Calculations on SrZrO3 [Pnma] with r²SCAN yield an atomic volume of 13.9 Å3/atom. As measured, it has a volume of 13.79 Å³/atom (diffraction).
Calculations on Li3BaCu2Si2 [R-3m] with r2SCAN+rVV10 yield a net spin moment of 0.00 μ_B/atom.
With r²SCAN, we obtain for Mg2Ga2H [Amm2] an atomic volume of 16.3 Å3/atom.
Calculations on In2S3 [Cm] with HSE yield an atomic volume of 31.1 Å3/atom. Experimentally, In2S3 (R-3c) has a volume of 21.83 Å³/atom (diffraction).